Simulation summary

PET-OMat-S (machine-learned potential) run on RuPdGe2 (space group No. 4) finished: E_form = -0.32 eV per atom
rev-vdW-DF2 run on PbZnS2 (space group No. 166), under biaxial strain of -3% in the (0001) plane finished: volume per atom = 24.8 Å³ per atom
DFT-PBEsol run on InS (indium monosulfide) (space group No. 140) finished: volume per atom = 24.1 Å³ per atom; vs expt.: InS (Pnnm): volume = 23.29 Å³/atom (diffraction)
SevenNet-0 (machine-learned potential) run on La2YAl3O9 (space group No. 65), (001) biaxial strain, ε∥ = +3.6%, ε⊥ = 0 finished: E_strained − E_unstrained = 36.01 meV/atom, average in-plane normal stress (+ tensile, − compressive) = 13.72 GPa
DFT-PBE run on ordered Mg0.75Zn0.25O (space group No. 12), under biaxial strain of +1.5% in the (001) plane (remark: without LO-TO splitting) finished: highest Γ-point phonon frequency = 529 1/cm
rSCAN run on CdZn2In2O6 (space group No. 160) finished: calculated smallest valence-to-conduction band gap at the same k-point = 0.805 eV
DFT-PBE run on TaNbSe5 (space group No. 31) finished: hole eff. mass (directional harmonic avg.) = 0.640 m₀
optB88-vdW run on HfZrSiGeTe8, sheet finished: hole eff. mass (directional harmonic avg.) = 0.220 m₀
DFT-PBE run on HfZrSiO6 (space group P3m1), on the lattice of HfZrTiO6 finished: average nearest-neighbor distance ⟨dNN⟩ = 2.031 Å, average Si-site bond length (8 nearest neighbors) = 2.048 Å
GFN1-xTB (tight binding) run on Ga2AlAs3 (space group Cm) finished: Hill-averaged shear modulus GH = 27.78 GPa, Young's modulus (Voigt–Reuss–Hill average) = 71.94 GPa, maximum zone-centre phonon frequency ω_max of the modelled cell = 320.6 1/cm, energy relative to the Imm2 ordering = 2.591 meV/atom
PET-OMat-S (machine-learned potential) run on ZrGeN2 (space group No. 166) finished: E_form = -0.59 eV per atom
DFT-r2SCAN run on CuBiTe2 (space group No. 156) finished: electronic density of states near the Fermi level (within about 0.2 eV) = 0.372 states/eV per atom, average Fermi velocity = 4.091 10⁵ m/s
PBE+D4 run on K6S2HCl (space group C2) (remark: doubtful: it includes the strain energy of another functional's geometry) finished: E_form = -0.95 eV per atom
DFT-r2SCAN run on BaO (barium oxide) (space group No. 129), fixed PbO cell finished: CBM effective mass = 0.51 m₀; vs expt.: unstrained BaO (phase not stated): electron mass = 0.86 m_e (500 to 700 K, polaron, Hall mobility)
rev-vdW-DF2 run on ordered MoSe0.75Te1.25 (space group No. 6) finished: electronic density of states near the Fermi level (within about 0.4 eV) = 0.337 states/eV per atom
DFT-PBE run on HfTiCSi (space group No. 31) finished: electronic density of states near the Fermi level (within about 0.2 eV) = 0.344 states/eV per atom